Calculated properties

GGA-PBEsol predicts that a (100)-oriented film of SnP (about 12 Å thick, with Ge for the outermost Sn) (remark: doubtful) has a DOS near E_F (about ±0.2 eV) of 0.296 states/eV per atom.
GGA-PBE gives a neutral native indium interstitial (Inᵢ) in InAlO₃ (P6₃/mmc) (30-atom cell, from the pure elements) (remark: doubtful: it includes the strain energy of another functional's geometry) an E_f of 7.85 eV.
GGA-PBEsol gives MgCdSe₂ (P3m1) a lattice parameter a of 4.266 Å, a cell length c of 13.81 Å, a density ρ of 4.497 g/cm^3, an average nearest-neighbour interatomic distance of 2.595 Å and a shortest interatomic distance of 2.573 Å.
AM05 gives a (100) slab of WP₂ (C2/m) (7.4 Å film) an E_vac − E_F of 4.64 eV.
PBE+D3(BJ) gives WSTe (R3m) a mean atomic volume of 20.6 Å3/atom.
r2SCAN+D3(BJ) predicts that CaCdSn4Cu2O8 (I4mm) has an E_form of -1.35 eV/atom.
PBE+D3(BJ) gives a sheet of HfO2 (P-3m1) (1 layer) a cleavage energy of 0.33 J m-2.
PET-MAD-S 1.6 (machine-learned potential) gives a (100) slab of NaLiAsPN₄ (I4̄) (9.9 Å film) an E_surf of 1.87 J m-2.
GGA-PBE gives a (0001) slab of Zr₃N₂ (R3̄c) (5.2 Å film) an E_vac − E_F of 4.45 eV.
GGA-PBEsol gives TiSn₃S₈ (R3̄m) an E_form of -0.61 eV/atom.
GGA-PBEsol gives Pd₄Ni₂SnGe₂ (Pm) (remark: doubtful: the cell and its end members may not have kept one structure) a mixing energy relative to Pd₄Ni₂Ge₃ and Pd₄Ni₂Sn₃ in the Amm2 structure of -10.32 meV/atom.
GGA-PBEsol predicts that a manganese-on-iron substitution (Mn_Fe) in LiFeP (P4/nmm) (1 in 8) has a DOS near E_F (about ±0.4 eV) of 0.521 states/eV per atom, a spin polarization near the Fermi level of -10.39 %, a total magnetization of the cell of 1.397 μB and a highest spin moment of any atom of 1.294 μB.
MS2 predicts that a 2D sheet of PtS₂ (P3̄m1) (4 layers) has an orientationally averaged effective hole mass (harmonic average) of 4.249 m0.
PET-OMat-S (machine-learned potential) predicts that NaLiSc2Te4 (P4/mmm) has a VRH shear modulus G of 25.65 GPa, an E_VRH of 64.78 GPa, an elastic stiffness constant C11 of 88.34 GPa, an elastic stiffness constant C12 of 16.66 GPa, an elastic stiffness constant C13 of 20.45 GPa and an elastic stiffness constant C33 of 123.9 GPa.
GGA-PBEsol predicts that a (110)-oriented film of Cu (about 9 Å thick, with Au for the outermost Cu) has an average nearest-neighbour interatomic distance of 2.509 Å, a thickness between the outermost atoms of 7.970 Å and a shortest interatomic distance between a substituted site and the remainder of the film of 2.633 Å.
PET-OMat-S+D3(BJ) (machine-learned potential) predicts that chalcopyrite ZnGeP2 (I-42d) has a mean atomic volume of 19.7 Å3/atom. When it is measured, the volume is 20.05 Å³/atom (diffraction).